Relaxed structures from a DFT study of S on O's site in ZrSiO4 (I41/amd)

They can include metastable forms and reference structures, such as a clean host or a free molecule. Learned potentials proposed many of the starting structures, and made any amorphous part.

A periodic cell (O63SSi16Zr16, charge -2), relaxed in DD-RSH-CAM with forces of up to 0.42 eV/Å left:
96
Lattice="6.6226 -6.6226 5.988 6.6226 6.6226 5.988 -6.6226 -6.6226 5.988" pbc="T T T"
O -1.232 -1.804 2.701
O 1.231 -1.804 2.701
Si 0 -1.725 3.743
Zr 3.263 1.667 3.758
O 3.276 -0.44 4.146
O 3.321 -2.863 4.156
O 0 -2.925 4.837
O 0 -0.498 4.807
Zr 0 -5.104 5.209
Si 3.298 -1.649 5.218
O -4.486 -4.913 5.612
O 4.486 -4.912 5.612
O -2.094 -4.99 5.674
O 2.094 -4.99 5.674
O 2.112 1.624 5.726
O 4.523 1.666 5.659
O 2.104 -1.663 6.301
O 4.519 -1.611 6.263
Si -3.327 -4.961 6.733
Si 3.326 -4.961 6.732
Zr 0 -1.714 6.713
Zr 6.623 -1.576 6.666
Zr 6.622 4.862 6.688
Si 3.334 1.656 6.757
O 6.624 -3.601 7.017
O 0 -6.182 7.136
O 6.623 0.47 7.103
O 0 -3.776 7.157
O 6.623 2.823 7.154
S 6.622 -6.125 7.369
O -3.343 -6.167 7.809
O 3.342 -6.167 7.809
O -3.35 -3.748 7.801
O 3.349 -3.748 7.801
O 3.325 0.452 7.826
O 3.325 2.862 7.827
Zr -3.34 -8.276 8.222
Zr 3.34 -8.275 8.222
Si 0 -4.978 8.223
Zr 3.348 -1.634 8.219
Si 6.622 1.62 8.232
O -1.225 -8.254 8.636
O 1.225 -8.254 8.636
Si 6.623 -4.07 8.611
O -1.215 -1.686 8.63
O 1.214 -1.686 8.63
O 5.356 -1.465 8.608
O 7.89 -1.465 8.609
O -1.214 -4.981 9.29
O 1.214 -4.981 9.29
O 5.415 1.618 9.302
O 7.83 1.618 9.302
O 5.385 -4.794 9.485
O 7.86 -4.794 9.485
Si 6.622 -1.958 9.61
Si 0 -8.261 9.68
Zr 3.36 -4.956 9.746
Si 0 -1.67 9.692
Zr 3.311 1.655 9.743
Zr 9.934 1.654 9.743
O 3.302 -9.485 10.144
O 3.347 -7.063 10.134
O 3.337 -2.852 10.145
O 9.909 -2.852 10.145
O 3.271 -0.434 10.169
O 9.974 -0.434 10.17
O 0 -9.46 10.736
O 0 -7.044 10.754
O 0 -2.904 10.753
O 6.622 -0.57 10.755
O 0 -0.481 10.765
O 6.622 -2.876 11.043
Zr 0 -11.56 11.223
Si 3.324 -8.272 11.206
Zr 0 -4.972 11.19
Si 3.309 -1.653 11.225
Si 9.936 -1.653 11.225
Zr 6.622 -4.992 11.318
O 2.099 -4.957 11.646
O 4.51 -4.999 11.714
O 4.518 -8.286 12.289
O 2.103 -8.233 12.252
O 2.1 -1.725 12.289
O 11.145 -1.725 12.289
O 4.492 -1.633 12.319
O 8.753 -1.633 12.319
Si 3.289 -4.967 12.745
Zr 6.622 -1.66 12.693
O 6.623 -6.221 13.166
O 6.623 -3.795 13.219
O 3.298 -6.17 13.814
O 3.297 -3.761 13.815
Zr 3.275 -8.256 14.207
Si 6.623 -5.018 14.249
O 5.401 -5.009 15.298
O 7.844 -5.009 15.298

A periodic cell (O63SSi16Zr16, charge +1, net moment 1 μB), relaxed in HSE06 with forces of up to 0.21 eV/Å left:
96
Lattice="6.6226 -6.6226 5.988 6.6226 6.6226 5.988 -6.6226 -6.6226 5.988" pbc="T T T"
O -1.215 -1.753 2.653
O 1.227 -1.784 2.668
Si 0.002 -1.678 3.728
Zr 3.333 1.664 3.762
O 3.296 -0.442 4.148
O 3.341 -2.88 4.167
O -0.01 -2.869 4.838
O 0.005 -0.414 4.753
Si 3.312 -1.654 5.233
Zr 0.001 -4.957 5.268
O -2.117 -4.977 5.669
O 2.121 -4.971 5.666
O 4.571 -4.965 5.666
O -4.563 -4.947 5.658
O 2.11 1.637 5.687
O 4.544 1.64 5.659
O 2.094 -1.653 6.304
O 4.53 -1.638 6.308
Si -3.34 -4.961 6.737
Si 3.342 -4.964 6.738
Zr -0.001 -1.665 6.717
Zr 6.621 -1.607 6.711
Si 3.331 1.644 6.747
Zr 6.615 4.645 6.662
O 0.002 -6.179 7.149
O 0.001 -3.754 7.155
O 6.61 -3.609 7.175
O 6.623 0.389 7.174
O 6.623 2.734 7.154
S 6.699 -6.241 7.265
O -3.413 -6.179 7.815
O 3.392 -6.18 7.817
O -3.319 -3.749 7.813
O 3.323 -3.75 7.813
O 3.336 0.435 7.826
O 3.34 2.864 7.816
Zr -3.318 -8.294 8.233
Zr 3.315 -8.289 8.233
Si 0 -4.97 8.225
Zr 3.309 -1.656 8.231
Si 6.623 1.563 8.277
Si 6.627 -4.551 8.443
O -1.22 -8.268 8.628
O 1.219 -8.27 8.629
O -1.218 -1.677 8.624
O 1.214 -1.677 8.627
O 5.399 -1.635 8.678
O 7.842 -1.641 8.679
O -1.219 -4.994 9.294
O 1.216 -4.991 9.297
O 5.407 1.626 9.333
O 7.839 1.626 9.333
O 5.385 -4.761 9.407
O 7.863 -4.72 9.424
Si -0.001 -8.275 9.689
Zr 3.288 -4.96 9.747
Si -0.003 -1.665 9.698
Si 6.619 -1.617 9.746
Zr 3.324 1.652 9.73
Zr 9.923 1.651 9.73
O 3.324 -7.063 10.137
O 3.294 -9.499 10.15
O 3.286 -2.872 10.151
O 9.964 -2.871 10.153
O 3.278 -0.435 10.158
O 9.96 -0.435 10.155
O -0.006 -2.936 10.744
O -0.002 -9.479 10.768
O -0.001 -7.064 10.772
O 6.61 -2.826 10.839
O -0.006 -0.465 10.769
O 6.623 -0.409 10.823
Zr -0.002 -11.531 11.075
Si 3.309 -8.277 11.221
Zr 0 -5.035 11.19
Si 3.294 -1.656 11.224
Si 9.946 -1.654 11.224
Zr 6.622 -4.95 11.292
O 2.078 -4.983 11.647
O 4.513 -4.983 11.671
O 2.09 -8.266 12.294
O 4.526 -8.272 12.293
O 2.063 -1.695 12.29
O 11.174 -1.686 12.292
O 4.502 -1.639 12.308
O 8.736 -1.644 12.306
Si 3.293 -4.979 12.732
Zr 6.62 -1.638 12.71
O 6.622 -6.192 13.127
O 6.623 -3.751 13.134
O 3.287 -6.189 13.811
O 3.286 -3.761 13.804
Zr 3.311 -8.278 14.218
Si 6.622 -4.975 14.189
O 5.401 -4.967 15.255
O 7.843 -4.966 15.255

A periodic cell (O63SSi16Zr16, charge +1, net moment 1 μB), relaxed in DD-RSH-CAM with forces of up to 0.13 eV/Å left:
96
Lattice="6.6226 -6.6226 5.988 6.6226 6.6226 5.988 -6.6226 -6.6226 5.988" pbc="T T T"
O -1.205 -1.744 2.65
O 1.225 -1.786 2.676
Si 0.003 -1.677 3.728
Zr 3.332 1.667 3.764
O 3.3 -0.449 4.149
O 3.344 -2.872 4.166
O -0.014 -2.862 4.836
O 0.007 -0.424 4.757
Si 3.315 -1.654 5.233
Zr 0.001 -4.957 5.268
O -4.553 -4.94 5.649
O -2.124 -4.978 5.671
O 2.133 -4.97 5.665
O 4.568 -4.965 5.664
O 2.119 1.636 5.691
O 4.539 1.638 5.66
O 2.103 -1.655 6.303
O 4.524 -1.636 6.308
Si -3.342 -4.96 6.736
Si 3.347 -4.964 6.736
Zr -0.002 -1.671 6.714
Zr 6.621 -1.606 6.721
Si 3.333 1.643 6.749
Zr 6.61 4.641 6.658
O 0.003 -6.172 7.151
S 6.733 -6.223 7.249
O 0.001 -3.765 7.155
O 6.604 -3.6 7.198
O 6.625 0.392 7.178
O 6.622 2.73 7.154
O -3.421 -6.169 7.814
O 3.39 -6.172 7.815
O -3.321 -3.755 7.811
O 3.327 -3.758 7.812
O 3.334 0.441 7.828
O 3.342 2.855 7.819
Zr -3.325 -8.295 8.233
Zr 3.319 -8.288 8.232
Si 0 -4.971 8.225
Zr 3.308 -1.658 8.232
Si 6.624 1.565 8.275
Si 6.629 -4.542 8.456
O -1.212 -8.272 8.627
O 1.211 -8.274 8.63
O -1.212 -1.683 8.62
O 1.206 -1.682 8.624
O 5.403 -1.628 8.684
O 7.834 -1.64 8.685
O -1.212 -4.996 9.295
O 1.207 -4.991 9.299
O 5.415 1.627 9.33
O 7.832 1.629 9.331
O 5.394 -4.768 9.411
O 7.856 -4.708 9.437
Si -0.001 -8.276 9.689
Zr 3.29 -4.958 9.746
Si -0.005 -1.67 9.693
Si 6.618 -1.612 9.749
Zr 9.918 1.65 9.731
Zr 3.33 1.65 9.731
O 3.296 -9.49 10.147
O 3.318 -7.07 10.138
O 3.286 -2.866 10.151
O 9.965 -2.866 10.153
O 3.275 -0.443 10.159
O 9.96 -0.444 10.156
O -0.01 -2.931 10.744
O -0.003 -9.478 10.764
O -0.001 -7.073 10.772
O 6.605 -2.812 10.843
O -0.01 -0.476 10.758
O 6.623 -0.41 10.824
Zr -0.004 -11.528 11.063
Si 3.308 -8.276 11.22
Zr 0.001 -5.041 11.186
Si 3.289 -1.658 11.225
Si 9.945 -1.657 11.224
Zr 6.623 -4.949 11.294
O 2.083 -4.983 11.648
O 4.504 -4.982 11.673
O 2.096 -8.267 12.294
O 4.516 -8.271 12.292
O 2.064 -1.705 12.286
O 11.168 -1.693 12.289
O 4.489 -1.64 12.31
O 8.744 -1.645 12.306
Si 3.291 -4.98 12.734
Zr 6.618 -1.635 12.708
O 6.622 -6.187 13.123
O 6.622 -3.761 13.129
O 3.288 -6.183 13.811
O 3.286 -3.77 13.807
Zr 3.31 -8.28 14.218
Si 6.622 -4.977 14.183
O 5.411 -4.965 15.252
O 7.831 -4.964 15.253
